Simulation summary

TiRu6Ge6 (P6/mmm)
functional: PBEsol
average DOS within approximately ±0.4 eV of the Fermi level: 0.950 states/eV per atom
spin polarization P close to the Fermi level: -2.03 %
highest spin magnetic moment among all atomic sites: 0.643 μB

CsPtF6 (R-3m), -3% uniaxial strain along [1-100]
functional: r2SCAN
remark: doubtful: the cells may differ in a second way, such as a distortion that only some of them made, so their differences needn't come from the stated change
average DOS within approximately ±0.2 eV of the Fermi level: 1.593 states/eV per atom
E_strain: 1.691 meV/atom
axial stress under uniaxial loading (tensile positive): -0.786 GPa

NaCl-type yttrium monoselenide, -1.6% uniaxial strain along [001]
functional: HSE06
volume: 23.3 Å³ per atom
measured: unstrained YSe (Fm-3m): volume = 23.19 Å³/atom (diffraction)

Cr2Co3Sn2 (R3m)
functional: PBEsol
average DOS within approximately ±0.2 eV of the Fermi level: 1.054 states/eV per atom
spin polarization P close to the Fermi level: 91.36 %
highest spin magnetic moment among all atomic sites: 2.469 μB

Ca3Cu2O5 (Immm), +1% biaxial strain in the (010) plane, other dimensions held
functional: PBEsol
average DOS within approximately ±0.2 eV of the Fermi level: 0.237 states/eV per atom
E_strain: 1.709 meV/atom
⟨σ∥⟩ (tension positive): 2.663 GPa

C2H6Cd (P21/c), at 6 GPa
functional: PET-OMAD-S+D3(BJ) (machine-learned potential)
remark: doubtful: it relaxed to a cell whose proportions differ from the given one's by over 8%; without LO-TO splitting
ω_max(Γ): 3130 cm^-1

Ga7AlTe3Se5 (P3m1)
functional: MACE-MPA-0+D3(BJ) (machine-learned potential)
C44: 13.30 GPa
Poisson's ratio (Voigt–Reuss–Hill average): 0.265

orthorhombic cesium lead bromide
functional: PBEsol
volume: 36.7 Å³ per atom
measured: volume = 39.66 Å³/atom (293 K, diffraction)

strontium metatantalate (P-31m), +1.2% biaxial strain in the (10-10) plane
functional: HSE06
remark: doubtful
directionally averaged hole effective mass (harmonic mean): 4.707 m0

BaBi2HfO6 (R3)
functional: MACE-MPA-0+D3(BJ) (machine-learned potential)
lowest zone-center optical phonon frequency (negative if imaginary): 80.02 cm^-1

Mg2HfZrN4 (P2/m)
functional: RPA@r2SCAN
remark: doubtful: it includes the strain energy of another functional's geometry
enthalpy of formation: -1.56 eV/atom

TaHf2C2 (R-3m)
functional: r2SCAN
volume: 14.1 Å³ per atom